DFT results

Crystal; Symmetry; Case; Method; Remark; Result; experiment
rhombohedral bismuth selenide; -; -; DFT-LDA; doubtful: the gap is so narrow that the bands may be crossed or inverted; calculated Eg (direct) 0.031 eV; band gap = 0.27 eV (tetradymite, 298 K)
W3SnS6Se2; Pm; -; PBE+D3(BJ); -; volume 19.4 Å3/atom; -
InSbPAs; Pmm2; +1.5% biaxial strain in the (010) plane, other dimensions held; DFT (PBE); -; calculated bandgap energy 0.00 eV; -
tetragonal ZnGa2SiO6; P4/mmm, No. 123; on the lattice of ZnIn2SiO6; DFT (PBE); -; electronic density of states near the Fermi level (within about 0.2 eV) 0.442 states/eV per atom; -
hexagonal LaYV8B2; P6/mmm, No. 191; -; DFT (PBE); -; ΔEf 0.07 eV atom⁻¹; -
2H-copper aluminum oxide; -; -3.6% biaxial strain in the (0001) plane, other dimensions held; DFT (PBE); -; calculated Eg (direct) 2.461 eV; -
tetragonal perovskite strontium zirconate; -; -; PBE0@PBE; -; calculated bandgap energy 6.35 eV; -
trigonal TaWNbP3; P3m1, No. 156; -; MACE-MPA-0 (machine-learned potential); -; "Voigt–Reuss–Hill shear modulus 120.8 GPa; isotropic Young's modulus in the Voigt–Reuss–Hill (VRH) scheme 307.6 GPa; elastic stiffness constant C11 338.1 GPa; elastic stiffness constant C12 150.7 GPa; elastic stiffness constant C13 159.0 GPa; elastic stiffness constant C33 437.9 GPa"; -
cubic CsRbZrI6; F-43m, No. 216; -; DFT (PBE); doubtful; hole eff. mass (directional harmonic avg.) 1.000 m0; -
trigonal GaYP2; P3m1, No. 156; -; DFT (PBE); -; ΔEf -0.61 eV atom⁻¹; -
monoclinic SnGe; C2/m, No. 12; +0.75% biaxial strain in the (001) plane; r2SCAN meta-GGA; -; total DOS at the Fermi energy 0.461 states/eV per atom; -
cinnabar HgTe; P3121; -; PET-MAD-S 1.6 (machine-learned potential); -; bulk modulus B0 15 GPa; HgTe (zincblende, F-43m): bulk modulus = 44 GPa
monoclinic CoFeTiO5; Cm, No. 8; -; PET-OMat-S (machine-learned potential); without LO-TO splitting; top zone-centre optical mode 766 cm^-1; -
natrite (sodium carbonate); -; -1.5% biaxial strain in the (001) plane; r2SCAN meta-GGA; -; volume 11.1 Å3/atom; unstrained Na2CO3 (C2/m): volume = 11.39 Å³/atom (110 K, diffraction)
tetragonal MnFePt6; P4/mmm, No. 123; -; LAK; -; "electronic density of states near the Fermi level (within about 0.2 eV) 0.448 states/eV per atom; spin polarization around the Fermi energy 10.44 %; highest spin moment of any atom 4.044 μ_B"; -
tetragonal TiS (titanium monosulfide); P4/nmm, No. 129; on the lattice of ZrS; DFT (PBEsol); -; calculated bandgap energy 0.00 eV; -